1. NaCrP (P4/nmm): r2SCAN+rVV10 atomic volume 18 Å³ per atom
2. Ca3N22 (Cmmm, no. 65): r²SCAN atomic volume 21 Å³ per atom
3. CsBa2Sr(CN2)(N3)F4 (Cmme, no. 67): r2SCAN+rVV10 atomic volume 18 Å³ per atom
4. Be2SiC2 (P42/nmc): r2SCAN+rVV10 atomic volume 8 Å³ per atom
5. HoPSe4 (P-1): r2SCAN+rVV10 atomic volume 27 Å³ per atom
6. NdInO3 perovskite: r²SCAN atomic volume 14 Å³ per atom
7. Ga2S3 (C2221, no. 20): r²SCAN atomic volume 22 Å³ per atom; vs measured: Ga2S3 (Cc): volume 21.34 Å³/atom (294 K, diffraction)
8. LiMgTeBr (Pca21, no. 29): r2SCAN+rVV10 atomic volume 29 Å³ per atom
9. TiNbO3 (R-3, no. 148): r2SCAN+U atomic volume 11 Å³ per atom
10. Cu2V2O7 (Cmcm, no. 63): r2SCAN+U+rVV10 atomic volume 13 Å³ per atom; vs measured: Cu2V2O7 (Fdd2): volume 12.71 Å³/atom (diffraction)
11. Ac2MgSiN4 (P3121): r²SCAN atomic volume 16 Å³ per atom
12. CrTaO4 (I41md, no. 109): HSE atomic volume 11 Å³ per atom
13. KPt4Si4 (I422, no. 97): r²SCAN atomic volume 18 Å³ per atom
14. Mo6Tc3Tl (P4/nmm, no. 129): r2SCAN+rVV10 atomic volume 16 Å³ per atom
15. Li2Sr3B26 (Cmmm, no. 65): r2SCANh atomic volume 10 Å³ per atom
16. TiAs2O7 (C2, no. 5): r²SCAN atomic volume 13 Å³ per atom; vs measured: TiAs2O7 (C2/c): volume 12.46 Å³/atom (298 K, diffraction)
17. RbInW2O8 (P2/c): r2SCAN+rVV10 atomic volume 14 Å³ per atom; vs measured: RbInW2O8 (P-3m1): volume 18.70 Å³/atom (diffraction)
18. AgCu2O4 (P21/c, no. 14): r²SCAN atomic volume 11 Å³ per atom
19. ZnSCl2 (P1): r²SCAN atomic volume 30 Å³ per atom
20. Hf2OsAl3 (P63/mmc, no. 194): r²SCAN atomic volume 17 Å³ per atom
21. beta-B2O3 (Cmc21, no. 36): HSEsol atomic volume 7 Å³ per atom; vs measured: B2O3 (P3121): volume 9.05 Å³/atom (diffraction)
22. CaBiSbO6 (P312, no. 149): r2SCAN+rVV10 atomic volume 14 Å³ per atom
23. SrCu2GeSe2S2 (P3121, no. 152): r²SCAN atomic volume 22 Å³ per atom
24. NaSbSe2 (R-3m): r2SCAN+rVV10 atomic volume 25 Å³ per atom